First-principles data

Compound, Space group, System, Theory, Result, experiment
Be7Te5Se2, P21, -, HSE06, volume 20.7 Å³ per atom, -
FeOCl-type zirconium chloronitride, -, -, HSE06, computed band gap 2.89 eV, ZrNCl (R-3m): band gap 2.5 eV
CsTaSe3, P63/mmc, (10-10) surface, PBE, work function 4.16 eV, -
Pt2InSb (0 0 1), Pmmn, -, RPBE, adsorption energy of C by RPBE 3.82 eV; adsorption energy of CH3 by RPBE 0.81 eV; adsorption energy of C less that of CH3 by RPBE 3.00 eV, -